Within r2SCAN+D3(BJ)-ATM, copper indium disulfide (Pmn2_1, no. 31) is found to have an energy of formation of -0.63 eV per atom. As measured, CuInS2 (I-42d) has a formation enthalpy of -222 kJ/mol (give or take 0.034, from 902 to 1,110 K, by Knudsen-cell mass spectrometry). B-type Sc2O3 (C2/m) (+1.5% uniaxial strain along [001]) was studied in PET-OMAD-S (machine-learned potential), where its volume equals 11.0 Å³ per atom. In the lab, unstrained Sc2O3 (Ia-3) shows a volume of 11.80 Å³/atom (diffraction). Within DFT-HSE06, cubic antiperovskite Mg3NAs (at p = 10 GPa) is found to have a volume of 13.6 Å³ per atom. La2C (P-3m1, no. 164) (fixed Y2C cell) was studied in DFT-r2SCAN (remark: doubtful), where its resistivity at 300 K equals 52.6 μΩ cm. Within SCAN+rVV10, ZnMg2O3 (I4/mmm, no. 139) is found to have a calculated smallest direct gap of 4.209 eV. Within MACE-MPA-0 (machine-learned potential), Sn4PtPd2 (C2/m, no. 12) is found to have an energy of formation of -0.49 eV per atom. Cu4K4Se3S (Imm2, no. 44) was studied in DFT-PBEsol (remark: doubtful: the gap is so narrow that the bands may be inverted), where its hole mass (harmonic mean over directions) equals 0.136 m_e. Within HISS+SOC, In2CdCo6Sc3 (C2/m, no. 12) is found to have a density of states within about 0.4 eV of the Fermi level of 0.303 states/eV per atom. CoCd2MgO4 (R3m, no. 160) was studied in DFT-HSE06 (remark: not the ground state; doubtful), where its calculated band gap equals 1.17 eV. TiVSiGe3 (C2, no. 5) was studied in DFT-HSE06 (remark: doubtful: it includes the strain energy of another functional's geometry), where its energy of formation equals -0.34 eV per atom. Within PET-OMAD-S (machine-learned potential), Mg2STe (R3m, no. 160) is found to have an energy of formation of -1.07 eV per atom. Within DFT-HSE06, KScSe2 (R3m) is found to have a calculated band gap of 2.42 eV. Within PET-OMat-S (machine-learned potential), Ir3In2Al (P4/mmm) (+3.6% biaxial strain in the (001) plane) (remark: without LO-TO splitting) is found to have a top optical phonon of 321 cm⁻¹. LiIrS2 (P-3m1) was studied in LDA+SOC, where its calculated band gap equals 1.01 eV. Within r2SCAN+rVV10, AlCrSe3 (Cmc2_1, no. 36) is found to have a net moment of 0.60 μB per atom. Within DFT-PBEsol, Mg2TaO3 (P-3m1) is found to have a transverse speed of sound in a polycrystal of 3.855 km/s and an elastic Debye temperature of 598.6 K. B1 zirconium(III) nitride (+3% strain applied along the [111] axis) was studied in DFT-PBEsol, where its density of states within about 0.2 eV of the Fermi level equals 0.327 states/eV per atom, its mean Fermi velocity equals 9.924 10⁵ m/s, its Drude plasma energy (mean over directions) equals 8.615 eV, its Drude plasma energy (in the basal plane) equals 8.658 eV, its Drude plasma energy (along c) equals 8.530 eV and its resistivity times mean free path, ρλ (mean over directions) equals 6.923 10⁻¹⁶ Ω m². As measured, ZrN (Fm-3m) has a plasma energy of 7.35 eV (film, 295 K, Drude-Lorentz fit to published optical spectra), a plasma energy of 8.08 eV (film, Drude-Lorentz fit to a published dielectric function) and a plasma energy of 7.66 eV (film, 295 K, Drude-Lorentz fit to published optical spectra). Ni4PdCo (P3m1, no. 156) (+2.4% strain applied along the [11-20] axis) was studied in DFT-r2SCAN, where its mean transverse strain equals -0.760 %. GaAl2N2P (I-4m2) was studied in DFT (LDA), where its energy of formation equals -0.82 eV per atom. silver diphosphide (P2_1/c, no. 14) (+2% biaxial strain parallel to (100)) was studied in DFT-r2SCAN, where its calculated smallest direct gap equals 0.966 eV. Within SCAN+rVV10, Ga2BaSi2 (P-3m1, no. 164) is found to have a calculated band gap of 0.00 eV. SnIn3Ca2 (Cm, no. 8) was studied in DFT-r2SCAN, where its density equals 5.432 g/cm³, its mean distance to the nearest neighbour equals 3.063 Å, its lattice constant a equals 11.70 Å, its lattice constant b equals 4.747 Å, its lattice constant c equals 7.613 Å and its β of the conventional cell equals 128.2 °. Within DFT-r2SCAN, TiRb2Br4Cl2 (I4/mmm, no. 139) is found to have a density of 3.598 g/cm³, a mean distance to the nearest neighbour of 2.715 Å, a lattice constant a of 7.422 Å, a lattice constant c of 10.21 Å, a mean distance from Br to its nearest neighbour of 2.529 Å and a mean distance from Cl to its nearest neighbour of 2.332 Å. CoLaH6 (R-3m, no. 166) (-1.5% (0001) biaxial strain, out-of-plane dimension fixed) was studied in DFT-PBEsol, where its lowest optical phonon at the zone centre (negative if imaginary) equals 114.7 cm⁻¹, its mean electronic relative permittivity equals 8.705, its long-wavelength refractive index (mean over directions) equals 2.950 and its birefringence (extraordinary less ordinary index) equals 0.037. Within HISS, zinc indium selenide (P-42m, no. 111) (+2% (001) biaxial strain, out-of-plane dimension fixed) is found to have a calculated band gap of 2.13 eV. Experiment gives unstrained ZnIn2Se4 (thiogallate, I-4) a band gap of 1.74 eV (300 K, indirect, optical). Within HISS, In7N2P4As (R3m, no. 160) is found to have a volume of 22.5 Å³ per atom. Within DFT-PBEsol, In3CsBr4 (Cmmm, no. 65) is found to have a bulk modulus of 19 GPa. Within PET-OMAD-S (machine-learned potential), rock-salt YN (Fm-3m) (-3% uniaxial strain along [001]) (remark: without LO-TO splitting) is found to have a top optical phonon of 340 cm⁻¹. zinc aluminate spinel (-1.5% strain applied along the [110] axis) was studied in DFT-PBEsol, where its energy relative to the unstrained cell equals 1.892 meV/atom and its uniaxial stress, positive in tension equals -4.281 GPa. Within DFT-HSE06, ZnPd6Nb (P4/mmm, no. 123) is found to have a density of states within about 0.2 eV of the Fermi level of 0.216 states/eV per atom. Within DFT-r2SCAN, B2 PdCu (Pm-3m) (-1.5% biaxial strain in the (111) plane) is found to have a lattice constant a of 2.962 Å, a density of 10.87 g/cm³, a mean distance to the nearest neighbour of 2.550 Å, a shortest distance from Cu to its first shell of neighbours of 2.550 Å, a longest distance from Cu to its first shell of neighbours of 2.611 Å and a strain normal to the (111) plane of 1.168 %. Experiment gives unstrained PdCu (CsCl type, Pm-3m) a = 2.99 Å. Within DFT-PBEsol, Li3PdIr2 (Cmmm, no. 65) is found to have a density of states within about 0.2 eV of the Fermi level of 0.785 states/eV per atom.